We ran HSE06 on Ta<sub>Al</sub> in zinc-blende aluminium antimonide (1 in 27) and found that its computed largest spacing between adjacent energy levels near the Fermi level is 1.094 eV, its computed E<sub>gap</sub> (HOMO-LUMO) is 1.094 eV, its M<sub>tot</sub> per cell is 2 Bohr magnetons and its largest atomic spin magnetic moment is 1.326 Bohr magnetons. In the lab, undoped AlSb (zincblende, F-43m) shows a band gap of 1.6 eV (0 K). We ran TASK on BiTaO4 in P-1 and found that its computed largest spacing between adjacent energy levels near the Fermi level is 3.963 eV and its computed E<sub>gap</sub> (HOMO-LUMO) is 3.963 eV. In the lab, it shows a band gap of 3.06 eV (powder, UV-vis diffuse reflectance). When Cr<sub>Ga</sub> in 2H-gallium monosulfide (1 in 16) is calculated with RS-DDH, the computed largest spacing between adjacent energy levels near the Fermi level is 0.579 eV, the computed E<sub>gap</sub> (HOMO-LUMO) is 0.000 eV, the M<sub>tot</sub> per cell is 3 Bohr magnetons and the largest atomic spin magnetic moment is 3.245 Bohr magnetons. Experiment gives undoped GaS (P63/mmc) a band gap of 2.55 eV (derivative of transmittance and reflectance spectra). We ran HSE06 on V<sub>As</sub><sup>×</sup> (next to 2 Ga and 2 In) in monoclinic As4 Ga3 In2 P1 in Cm, #8 (30-atom cell) and found that its computed largest spacing between adjacent energy levels near the Fermi level is 0.456 eV, its computed E<sub>gap</sub> (HOMO-LUMO) is 0.189 eV, its M<sub>tot</sub> per cell is 1 Bohr magnetons and its largest atomic spin magnetic moment is 0.196 Bohr magnetons. When monoclinic Nb1 O5 Ta1 in P2/m, #10 is calculated with evGW0@PBEsol, the computed largest spacing between adjacent energy levels near the Fermi level is 3.353 eV and the computed E<sub>gap</sub> (HOMO-LUMO) is 3.353 eV. When Sb<sub>Se</sub> (site 2 of 5) in trigonal Cd8 S3 Se5 in P3m1, #156 (1 in 15) is calculated with HSE06 (remark: doubtful: differences from other cells or methods may come from unequal k-meshes, smearings or other settings), the computed largest spacing between adjacent energy levels near the Fermi level is 0.854 eV. We ran B1WC on Sb<sub>Bi</sub> in orthorhombic Au1 Bi1 Cs2 in Cmcm, #63 (1 in 8) and found that its computed largest spacing between adjacent energy levels near the Fermi level is 1.645 eV and its computed E<sub>gap</sub> (HOMO-LUMO) is 1.645 eV. We ran B3LYP on V<sub>O</sub><sup>×</sup> in rhombohedral C1 Cs1 O3 in R-3c, #167 (40-atom cell) and found that its computed largest spacing between adjacent energy levels near the Fermi level is 3.507 eV, its computed E<sub>gap</sub> (HOMO-LUMO) is 0.586 eV, its M<sub>tot</sub> per cell is 6 Bohr magnetons and its largest atomic spin magnetic moment is 0.250 Bohr magnetons. When Zn<sub>Ga</sub> (site 3 of 5) in orthorhombic As4 Ga5 In1 Sb2 in Pmm2, #25 (1 in 10) is calculated with HSE06, the computed largest spacing between adjacent energy levels near the Fermi level is 0.321 eV and the computed E<sub>gap</sub> (HOMO-LUMO) is 0.000 eV. When In<sub>Sn</sub> in orthorhombic As1 Be1 P1 Sn1 in I2<sub>1</sub>2<sub>1</sub>2<sub>1</sub>, #24 (1 in 10) is calculated with PBEsol, the computed largest spacing between adjacent energy levels near the Fermi level is 0.598 eV and the computed E<sub>gap</sub> (HOMO-LUMO) is 0.000 eV. We ran r2SCAN on Ga5Al2P7 in Cm and found that its computed largest spacing between adjacent energy levels near the Fermi level is 1.899 eV and its computed E<sub>gap</sub> (HOMO-LUMO) is 1.899 eV. We ran PBEsol on Be<sub>Mg</sub> in tetragonal Mg1 S4 Zn3 in I-42m, #121 (1 in 4) and found that its computed largest spacing between adjacent energy levels near the Fermi level is 2.422 eV and its computed E<sub>gap</sub> (HOMO-LUMO) is 2.422 eV. Experiment gives Zn0.75Mg0.25S (alloy, P63mc) a band gap of 3.95 eV (film, 300 K, optical transmission). We ran HSE06 on Si<sub>Al</sub> (site 2 of 5) in monoclinic Al5 As7 In3 P1 in Cm, #8 (1 in 15) (remark: doubtful) and found that its computed largest spacing between adjacent energy levels near the Fermi level is 1.003 eV. We ran r2SCAN on O<sub>N</sub> (site 2 of 2) in triclinic As2 Ga7 N2 P3 in P1, #1 (1 in 4) and found that its computed largest spacing between adjacent energy levels near the Fermi level is 0.270 eV and its computed E<sub>gap</sub> (HOMO-LUMO) is 0.000 eV. We ran HSE06 on Pt substituting for In (site 2 of 2) in γ-InSe in R3m (1 in 14) (remark: doubtful) and found that its computed largest spacing between adjacent energy levels near the Fermi level is 0.647 eV. Experimentally, undoped InSe (γ, R3m) has a band gap of 1.25 eV (single crystal, 298 K, PL peak energy, exfoliated multilayer flake about 20 nm thick, photoluminescence). We ran HSE06 on chalcopyrite silver indium diselenide and found that its computed largest spacing between adjacent energy levels near the Fermi level is 0.955 eV and its computed E<sub>gap</sub> (HOMO-LUMO) is 0.955 eV. In the lab, it shows a band gap of 1.24 eV (chalcopyrite, direct).